First-principles data

cubic BaZrO3 [Pm-3m], +1% uniaxial strain along [111], other dimensions held by DFT (PBE) (remark: doubtful) -> static dielectric constant 73.8 [experiment: unstrained BaZrO3 (Pm-3m): static permittivity 40 (ceramic, at 7 GHz)]
KI (potassium iodide) [P6_3/mmc, no. 194], under 2 GPa by DFT (PBE) -> static dielectric constant 4.8 [experiment: KI (NaCl structure, Fm-3m) at ambient pressure: static permittivity 5.18 (350 K)]
ScInN2 [C2, no. 5] by DFT (PBE) -> static dielectric constant 53.2
Sc4InAlN6 [C2/m, no. 12], +2% axial strain along [001] at fixed cross-section by DFT (PBE) (remark: doubtful) -> static dielectric constant 58.9
LaYO3 (lanthanum yttrium oxide) [P3m1, no. 156] by DFT (PBEsol) -> static dielectric constant 21.7 [experiment: LaYO3 (Pnma): static permittivity 29 (film, La2O3 and Y2O3 combined 1:1)]
Cs2LiBiBr6 [Fm-3m, no. 225], +1% axial strain along [111] at fixed cross-section by DFT (PBEsol) -> static dielectric constant 17.5
LaAlO3 (LAO) [I4/mcm, no. 140] by DFT (PBEsol) -> static dielectric constant 26.8 [experiment: LaAlO3 (pseudocubic, R-3c): static permittivity 24]
CdZn7S8 [P3m1], +3.6% shear strain between [0001] and [1-100] by DFT (r2SCAN) -> static dielectric constant 8.7
BaHF (barium hydride fluoride) [F-43m, no. 216], in the SrHF lattice by DFT (PBEsol) -> static dielectric constant 6.8
Li3Bi (lithium bismuthide) [P6_3/mmc, no. 194], uniaxially strained by +0.8% along [11-20] by DFT (PBEsol) (remark: doubtful) -> static dielectric constant 14.1
elpasolite dipotassium sodium hexafluoroaluminate by DFT (PBEsol) -> static dielectric constant 7.4
tetragonal germania, under 10 GPa by r2SCAN+D3(BJ)-ATM -> static dielectric constant 11.6 [experiment: GeO2 (P42/mnm) at ambient pressure: static permittivity 14.5 (single crystal, in the basal plane, infrared reflectance)]
LaScO3 (lanthanum scandate) [P6_3/mmc, no. 194], uniaxially strained by +3% along [0001] by DFT (PBEsol) -> static dielectric constant 20.0 [experiment: unstrained LaScO3 (Pnma): static permittivity 30 (298 K)]
HfGeSi2O8 [C2/m, no. 12] by DFT (PBEsol) -> static dielectric constant 18.0
CaF2 [Pnnm] by DFT (PBEsol) -> static dielectric constant 6.7 [experiment: CaF2 (Fm-3m): static permittivity 6.76 (at 0.1 MHz)]
MgV2O6 (magnesium metavanadate) [C2/m, no. 12], under 4 GPa by DFT (PBEsol) -> static dielectric constant 20.3
orthorhombic magnesium silicon nitride [Pna2_1, no. 33] by DFT (PBEsol) -> static dielectric constant 8.8 [experiment: static permittivity 10 (powder)]
BiSbO4 (bismuth antimonate) [Cmmm, no. 65], uniaxially strained by +2.4% along [010] by DFT (PBE) -> static dielectric constant 30.4 [experiment: unstrained BiSbO4 (C2/c): static permittivity 20.1 (powder, dielectric measurement at 1 MHz)]
half-Heusler LiCdP [F-43m] by DFT (PBEsol) (remark: doubtful) -> static dielectric constant 18.3
wurtzite boron arsenide [P6_3mc, no. 186], biaxial ε∥ = -2.4%, (0001) plane by DFT (PBEsol) -> static dielectric constant 9.8
α-LiMgP, uniaxially strained by +1% along [110] by DFT (PBEsol) -> static dielectric constant 11.6
InSc2AlN4 [P-4m2, no. 115], biaxial ε∥ = +1.5%, (001) plane by DFT (PBEsol) -> static dielectric constant 12.2
GaAl5As6 [Pmm2, no. 25] by DFT (r2SCAN) -> static dielectric constant 10.7
Al2SeS [P-6m2, no. 187], under biaxial strain of -2.25% in the (0001) plane, other dimensions fixed by PBE+D3(BJ) -> static dielectric constant 8.5